Simulation summary

| compound | symmetry | system | theory | remark | average volume per atom [Å3/atom] | experiment |
|---|---|---|---|---|---|---|
| Ge5Si3 | Cm | - | DFT (PBEsol) | - | 21.8 | - |
| O9 Pb3 Sn2 Zr1 | P-3m1 | - | SevenNet-0 (machine-learned potential) | - | 14.3 | - |
| Au1 Cd1 Sn2 | P-6m2 | - | DFT (PBE) | - | 25.8 | - |
| Al1 B1 N2 | Imm2 | - | PBE+D3(BJ) | - | 9.6 | - |
| α-Sn | Fd-3m | - | GFN1-xTB (tight binding) | - | 34.4 | volume 34.19 Å³/atom (diffraction) |
| Bi2 Fe1 O6 Sc1 | R3 | -0.5% isotropic strain within the (0001) plane | PET-OMat-S (machine-learned potential) | - | 13.4 | - |
| C1 Ge2 O6 | C2 | - | PET-MAD-S 1.6 (machine-learned potential) | - | 11.1 | - |
| C6 Hf2 Ta3 W1 | Cm | - | DFT (PBE) | - | 11.5 | - |
| ZrCo6Ge3Si3 | P-6m2 | +2.4% biaxial strain in the (0001) plane | SevenNet-0 (machine-learned potential) | - | 13.2 | - |
| Ag3 Au2 Na3 Se4 | Cm | - | DFT (PBE) | - | 27.0 | - |
| Ga2 O4 Sn1 | Ama2 | - | GFN1-xTB (tight binding) | doubtful: it relaxed to a cell whose proportions differ from the given one's by over 8% | 13.1 | - |
| N2 O1 Zr2 | C2/m | - | DFT (PBEsol) | - | 12.0 | - |
| CsCl-type caesium bromide | - | -2.4% isotropic strain within the (110) plane | DFT (PBEsol) | - | 37.1 | - |
| Cd6 S5 Te1 | P3m1 | -0.75% isotropic strain within the (0001) plane | Stillinger-Weber (force field) | - | 25.9 | - |
| Al1 Ga2 Sb3 | P6_3mc | - | MACE-MPA-0 (machine-learned potential) | - | 29.8 | - |
| monoclinic indium(II) selenide | C2/m | - | PBE+D3(BJ) | - | 25.7 | - |
| In2AlGaO6 | Cm | -4.5% biaxial strain in the (100) plane | SevenNet-0 (machine-learned potential) | - | 12.0 | - |
| 3C-carborundum | - | +3% isotropic strain within the (111) plane | PBE+D3 | - | 11.0 | unstrained SiC (F-43m): volume 10.35 Å³/atom (diffraction) |
| Ag2 Br2 I1 Na1 | P3m1 | +2% isotropic strain within the (11-20) plane | DFT (PBEsol) | - | 26.0 | - |
| ScNbO4 | P-4m2 | at 12 GPa | MACE-MPA-0+D3(BJ) (machine-learned potential) | - | 10.0 | - |
| Mg1 O6 Zn5 | Cm | -1.5% isotropic strain within the (001) plane | rigid-ion Morse (force field) | - | 11.5 | - |
| Hf2 Mo1 N6 Zr3 | Cm | -1.5% isotropic strain within the (100) plane | DFT (PBE) | - | 11.4 | - |
| Mg3 O4 Zn1 | P4/mmm | - | SevenNet-l3i5 (machine-learned potential) | - | 9.8 | - |
| Nb1 P2 Ta1 | Imm2 | +1.6% isotropic strain within the (001) plane | SevenNet-l3i5 (machine-learned potential) | - | 16.3 | - |